DFT results

dimolybdenum carbide (Mo2C) [P-3m1] / HSEsol / mean atomic volume: 12 Å³ per atom
La2Y2GePTe2 [Cmm2], (2,2) superlattice / HSE06 / mean atomic volume: 29 Å³ per atom
ordered Fe2In0.5Ga0.5 [P-3m1], (1,1) superlattice / LDA / mean atomic volume: 12 Å³ per atom
indium monotelluride (InTe) [P63/mmc] / PBEsol / mean atomic volume: 30 Å³ per atom; vs experiment: InTe (Fm-3m): volume = 29.22 Å³/atom (diffraction)